Simulation summary

Calculations on ThNi5 (P6/mmm) with r2SCAN yield a volume of 14 Å³/atom. Measurements on it find a volume of 14.02 Å³/atom (diffraction).
With r2SCAN+D4, we obtain for FeOCl-type TiNBr a formation energy of -1.7 eV/atom.